Calculated properties

Formula, Symmetry, System, Method, Remark, Result, experiment
tetragonal Cu2InGaS4, I-4, uniaxially strained by +1.5% along [110], HSE06, -, lattice constant c 10.77 Å; density 4.487 g/cm³; mean distance to the nearest neighbour 2.332 Å; shortest distance from In to its first shell of neighbours 2.472 Å; longest distance from In to its first shell of neighbours 2.476 Å; mean transverse strain -0.442 %, -
trigonal Cd2HgZn3S6, P3m1, ε_biax = -2% in the (10-10) plane, r2SCAN, -, lattice constant c 19.36 Å; density 5.116 g/cm³; mean distance to the nearest neighbour 2.378 Å; shortest distance from Zn to its first shell of neighbours 2.298 Å; longest distance from Zn to its first shell of neighbours 2.404 Å; strain normal to the (10-10) plane 2.127 %, -
trigonal RbHgScF6, P312, uniaxially strained by -2.4% along [11-20], r2SCAN, doubtful: two programs disagree under PBEsol, lattice constant c 5.769 Å, -
CdSiP2, I-42d, +1% uniaxial strain along [100], HSE06, -, lattice constant c 10.44 Å; density 3.943 g/cm³; mean distance to the nearest neighbour 2.335 Å; shortest distance from Si to its first shell of neighbours 2.255 Å; longest distance from Si to its first shell of neighbours 2.258 Å; mean transverse strain -0.339 %, "unstrained CdSiP2 (chalcopyrite, I-42d): density = 3.97 g/cm³ (pycnometric); unstrained CdSiP2 (tetragonal, I-42d): a = 5.678, c = 10.423 Å"
tetragonal Ti2Ag, I4/mmm, uniaxially strained by -2% along [100], r2SCAN, -, lattice constant c 12.08 Å; density 6.639 g/cm³; mean distance to the nearest neighbour 2.820 Å; shortest distance from Ti to its first shell of neighbours 2.789 Å; longest distance from Ti to its first shell of neighbours 2.924 Å; mean transverse strain 0.709 %, "unstrained Ti2Ag (MoSi2 type (C11b), I4/mmm): a = 2.96, c = 11.85 Å (converted to the accepted unit cell)"
tetragonal MgZnGeS4, I-4, uniaxially strained by +2.4% along [110], r2SCAN, -, lattice constant c 10.29 Å; density 3.128 g/cm³; mean distance to the nearest neighbour 2.280 Å; shortest distance from Zn to its first shell of neighbours 2.335 Å; longest distance from Zn to its first shell of neighbours 2.338 Å; mean transverse strain -0.637 %, -
Pd2Tl3, P-3m1, -1.6% biaxial strain in the (10-10) plane, r2SCAN, -, lattice constant c 5.561 Å; density 12.47 g/cm³; mean distance to the nearest neighbour 2.783 Å; shortest distance from Pd to its first shell of neighbours 2.767 Å; longest distance from Pd to its first shell of neighbours 3.216 Å; strain normal to the (10-10) plane 2.192 %, -
CaInVF6, P312, -, HSE06, doubtful: two programs disagree under PBEsol, lattice constant c 5.841 Å, -
NbAs, I41md, -2.4% biaxial strain in the (100) plane, r2SCAN, -, lattice constant c 11.50 Å; density 8.125 g/cm³; mean distance to the nearest neighbour 2.601 Å; shortest distance from As to its first shell of neighbours 2.588 Å; longest distance from As to its first shell of neighbours 2.616 Å; strain normal to the (100) plane 2.326 %, "unstrained NbAs (I41md): a = 3.45, c = 11.671 Å (single crystal, 295 K, single-crystal X-ray diffraction); unstrained NbAs (tetragonal, I41md): density = 7.93 g/cm³"
hexagonal Ti4ZnInO2, P-6m2, ε_biax = -2.4% in the (10-10) plane, r2SCAN, -, lattice constant c 13.45 Å; density 6.339 g/cm³; mean distance to the nearest neighbour 2.261 Å; shortest distance from Zn to its first shell of neighbours 2.712 Å; longest distance from Zn to its first shell of neighbours 3.050 Å; strain normal to the (10-10) plane 2.260 %, -
rhombohedral H3OBr, R3m, -, HSE06+D3, doubtful: two programs disagree under rVV10, lattice constant c 9.362 Å, -
ZnCdBr4, P2221, -, r2SCAN, doubtful: two programs disagree under PBEsol, lattice constant c 5.877 Å, -
rhombohedral Sn2AsS, R-3m, uniaxially strained by -1.2% along [11-20], PBEsol, -, lattice constant c 20.01 Å; density 6.152 g/cm³; mean distance to the nearest neighbour 2.843 Å; shortest distance from Sn to its first shell of neighbours 2.837 Å; longest distance from Sn to its first shell of neighbours 2.883 Å; mean transverse strain 0.470 %, -
rhombohedral Ba2SrH3O3Br3, R3, uniaxially strained by +1% along [11-20], r2SCAN, -, lattice constant c 15.33 Å; density 4.250 g/cm³; mean distance to the nearest neighbour 1.833 Å; shortest distance from O to its first shell of neighbours 0.967 Å; longest distance from O to its first shell of neighbours 0.967 Å; mean transverse strain -0.394 %, -
rhombohedral VFeF6, R-3, ε_biax = +1% in the (0001) plane, PBEsol, doubtful, lattice constant c 13.27 Å, -
3R-MoSe2, R3m, +0.75% uniaxial strain along [11-20], r2SCAN+D3(BJ), -, lattice constant c 19.42 Å; density 6.845 g/cm³; mean distance to the nearest neighbour 2.524 Å; shortest distance from Mo to its first shell of neighbours 2.524 Å; longest distance from Mo to its first shell of neighbours 2.531 Å; mean transverse strain -0.177 %, "unstrained MoSe2 (2H, P63/mmc): density = 6.9 g/cm³; unstrained MoSe2 (3-layer polytype, R3m): a = 3.292, c = 19.392 Å (powder)"